Task: estimate the RPBE result for HfSi3O8 [P3].
Answer: calculated band gap Eg 5.57 eV

Q: What does DFT-PBEsol give for Sn2GeSiO8 [Cmm2] (uniaxial [001] strain of -4.5%)?
A: The calculated min. direct gap is 1.826 eV.

Task: estimate the DFT-PBEsol result for TaNbMo2 [P2/m] (+3.6% uniaxial strain along [100]).
Answer: DOS near EF (about ±0.2 eV) 0.652 states/eV per atom, average Fermi velocity 6.168 10⁵ m/s and uniaxial stress (+ tensile, − compressive) 5.283 GPa

Task: estimate the DFT-PBEsol result for InGaPSb [Pm].
Answer: atomic volume 26.8 Å^3/atom

Task: estimate the HSE06@PBE result for GaP [R-3m].
Answer: calculated band gap Eg 1.44 eV
Experimentally, GaP (zinc blende, F-43m) has a band gap of 2.34 eV (10 K).

Task: estimate the DFT-PBE result for wurtzite CuCl [P63mc] (+1% biaxial strain in the (0001) plane).
Answer: atomic volume 20.3 Å^3/atom
Measurements on unstrained CuCl (P63mc) find a volume of 21.25 Å³/atom (diffraction).

Task: estimate the DFT-PBE result for TaLiF3 [P63/mmc] (-2.4% [1-100] uniaxial strain, lateral dimensions fixed).
Answer: calculated band gap Eg 0.00 eV

Task: estimate the DFT (LDA) result for AlScN2 [R-3m] (in the unit cell of InAlN2).
Answer: Hill-averaged shear modulus GH 119.1 GPa, Young's modulus (Voigt–Reuss–Hill average) 290.9 GPa, second-order elastic constant C11 400.4 GPa, second-order elastic constant C12 96.98 GPa and second-order elastic constant C13 29.61 GPa

Task: estimate the DFT-PBEsol result for Mg4CdZnO6 [P2/m] (at 16 GPa).
Answer: calculated min. direct gap 3.028 eV

Task: estimate the DFT-PBEsol result for K2Te [Fm-3m] (at 3 GPa).
Answer: calculated min. direct gap 2.644 eV

Task: estimate the MACE-MPA-0 (machine-learned potential) result for MnCrB8 [C2/m] (under biaxial strain of +1% in the (001) plane).
Answer: total energy per atom referenced to zero strain 2.566 meV per atom and mean biaxial stress (tension positive) 5.410 GPa

Task: estimate the DFT (LDA) result for Y6InC2Pb [P4/mmm].
Answer: calculated band gap Eg 0.00 eV

Task: estimate the PET-OMat-S (machine-learned potential) result for Al4CuRh [P4/mmm].
Answer: atomic volume 16.7 Å^3/atom

Q: What does DFT-PBE give for NaLiTa2S6 [R32] (at 20 GPa) (remark: doubtful: so small a gap may close between the k-points)?
A: The calculated band gap Eg is 0.06 eV.

Q: What does MACE-MPA-0 (machine-learned potential) give for Fe8PtNi3 [P-3m1] (+1.5% uniaxial strain along [0001])?
A: The total energy per atom referenced to zero strain is 1.954 meV per atom and the uniaxial stress (+ tensile, − compressive) is 3.385 GPa.

Q: What does PBE+D3(BJ) give for MoW2TaS8 [P-6m2]?
A: The ΔHf is -1.02 eV atom⁻¹.